DFT results

Q: What does r2SCAN give for the point defect v_H× (site 1 of 2) in monoclinic GeSH2 (Cm) (supercell size: 36 atoms)?
A: The computed largest spacing between adjacent energy levels near the Fermi level is 0.871 eV and the computed occupied-unoccupied gap is 0.745 eV.

Q: What does PBEsol give for the point defect Cu_Be in tetragonal BeCd2SeTe2 (I-4m2) (substitution level 1/5)?
A: The computed largest spacing between adjacent energy levels near the Fermi level is 0.829 eV and the computed occupied-unoccupied gap is 0.000 eV.

Q: What does DD-r2SCANH give for orthorhombic Sc3AlO6 (Cmc2_1)?
A: The computed largest spacing between adjacent energy levels near the Fermi level is 7.083 eV and the computed occupied-unoccupied gap is 7.083 eV.

Task: estimate the r2SCAN result for the point defect v_Ra× in cubic Ra2ZnTeO6 (Fm-3m) (supercell size: 30 atoms).
Answer: computed largest spacing between adjacent energy levels near the Fermi level 0.982 eV and computed occupied-unoccupied gap 0.000 eV

Q: What does HSE06 give for the point defect Lu_W (6-fold site) in triclinic La2W2O9 (substitution level 1/4)?
A: The computed largest spacing between adjacent energy levels near the Fermi level is 2.202 eV, the computed occupied-unoccupied gap is 2.053 eV, the net spin magnetisation per cell is 3 Bohr magnetons and the maximum spin magnetic moment on a single atom is 0.851 Bohr magnetons.

Task: estimate the r2SCAN50 result for monoclinic Cu2ZnSiS2Se2 (C2).
Answer: computed largest spacing between adjacent energy levels near the Fermi level 4.864 eV and computed occupied-unoccupied gap 4.864 eV

Q: What does HSE06 give for monoclinic Ga3Al5As8 (Pm)?
A: The computed largest spacing between adjacent energy levels near the Fermi level is 2.060 eV and the computed occupied-unoccupied gap is 2.060 eV.

Q: What does r2SCAN give for the point defect v_P× (next to 3 Al and 1 Ga) in trigonal GaAl2P3 (P3m1) (supercell size: 24 atoms) (remark: doubtful: the moment doesn't fit the electron count, so bands are partly filled on this k-mesh)?
A: The computed largest spacing between adjacent energy levels near the Fermi level is 0.710 eV and the computed occupied-unoccupied gap is 0.000 eV.

Task: estimate the PBE0 result for rhombohedral KTbS2 (R-3m) (remark: doubtful).
Answer: computed largest spacing between adjacent energy levels near the Fermi level 3.719 eV

Task: estimate the r2SCAN+D3(BJ) result for the point defect Te_Br in tetragonal Sr2H2BrI (P4mm) (substitution level 1/4).
Answer: computed largest spacing between adjacent energy levels near the Fermi level 2.611 eV and computed occupied-unoccupied gap 0.323 eV

Task: estimate the SCAN+rVV10 result for CdZn5Te6 (R3).
Answer: computed largest spacing between adjacent energy levels near the Fermi level 1.386 eV and computed occupied-unoccupied gap 1.386 eV

Experiment gives undoped Ba3In2O6 (tetragonal, I4/mmm) a band gap of 2.8 eV (powder).
Task: estimate the HSE06 result for the point defect Lu_Ba (8-fold site) in tetragonal Ba3In2O6 (I4/mmm) (substitution level 1/9).
Answer: computed largest spacing between adjacent energy levels near the Fermi level 1.828 eV and computed occupied-unoccupied gap 0.000 eV

Q: What does DD-RSH-CAM give for the point defect Mn_W in scheelite-type BaWO4 (I4_1/a) (substitution level 1/4) (remark: doubtful)?
A: The computed largest spacing between adjacent energy levels near the Fermi level is 3.090 eV.

Task: estimate the HSEsol result for the point defect H_i× in trigonal Y2H2ClI3 (P3m1) (supercell size: 32 atoms).
Answer: computed largest spacing between adjacent energy levels near the Fermi level 2.408 eV, computed occupied-unoccupied gap 1.027 eV, net spin magnetisation per cell 1 Bohr magnetons and maximum spin magnetic moment on a single atom 0.090 Bohr magnetons

Task: estimate the HSE12s result for Ga3Al3N5P (Cm).
Answer: computed largest spacing between adjacent energy levels near the Fermi level 0.950 eV and computed occupied-unoccupied gap 0.950 eV

Task: estimate the LDA result for the point defect S_I× (3-fold site) in monoclinic Sb2SSeI2 (Pm) (supercell size: 24 atoms).
Answer: computed largest spacing between adjacent energy levels near the Fermi level 0.829 eV and computed occupied-unoccupied gap 0.000 eV

Experiment gives Ag2CO3 (P21/m) a band gap of 2.5 eV (monoclinic).
Q: What does HSE06 give for monoclinic Ag2CO3 (P2_1/m)?
A: The computed largest spacing between adjacent energy levels near the Fermi level is 1.900 eV and the computed occupied-unoccupied gap is 1.900 eV.

As measured, undoped SrTiO3 (Pm-3m) has a band gap of 3.2 eV (298 K).
Q: What does HSE06 give for the point defect Pt_Ti in cubic SrTiO3 (Pm-3m) (substitution level 1/8)?
A: The computed largest spacing between adjacent energy levels near the Fermi level is 3.333 eV and the computed occupied-unoccupied gap is 3.333 eV.

Task: estimate the PBEsol result for orthorhombic Cs4AuBr3 (Cmmm).
Answer: computed largest spacing between adjacent energy levels near the Fermi level 3.381 eV and computed occupied-unoccupied gap 3.381 eV

Q: What does HSE06 give for the point defect S_F (6-fold site) in orthorhombic CsNa2F3 (Immm) (substitution level 1/15)?
A: The computed largest spacing between adjacent energy levels near the Fermi level is 3.300 eV, the computed occupied-unoccupied gap is 1.931 eV, the net spin magnetisation per cell is 1 Bohr magnetons and the maximum spin magnetic moment on a single atom is 0.735 Bohr magnetons.

Task: estimate the r2SCAN result for W2SeTe3 (P-3m1).
Answer: computed largest spacing between adjacent energy levels near the Fermi level 0.553 eV and computed occupied-unoccupied gap 0.553 eV

Task: estimate the HSE06 result for orthorhombic BaMgTe2O7 (Ama2).
Answer: computed largest spacing between adjacent energy levels near the Fermi level 3.932 eV and computed occupied-unoccupied gap 3.932 eV

Q: What does HISS give for Al substituting for Tl in HCuTlSeO5 (P21/m) (1 in 4) (remark: not the ground state; doubtful)?
A: The computed largest spacing between adjacent energy levels near the Fermi level is 2.159 eV.

Task: estimate the HSE06 result for Hg substituting for Al (next to 1 As and 3 P) in In2AlPAs2 (P3m1) (1 in 8).
Answer: computed largest spacing between adjacent energy levels near the Fermi level 1.055 eV and computed occupied-unoccupied gap 0.000 eV